Simulation summary

When La3Ni (Pnma) is calculated with DFT-PBE, the unit-cell parameter a is 7.177 angstrom, the b-axis lattice constant is 10.250 angstrom and the cell parameter along the c axis is 6.606 angstrom.
We ran revPBE on LiCrGe2O6 (P21/c) and found that its unit-cell parameter a is 9.735 angstrom, its b-axis lattice constant is 8.898 angstrom, its cell parameter along the c axis is 5.472 angstrom and its unit-cell angle β is 102.83 degrees. As measured, it has a = 9.792, b = 8.715, c = 5.335 Å (monoclinic pyroxene, low-temperature, 2 K, neutron powder diffraction, on the paper's own axes).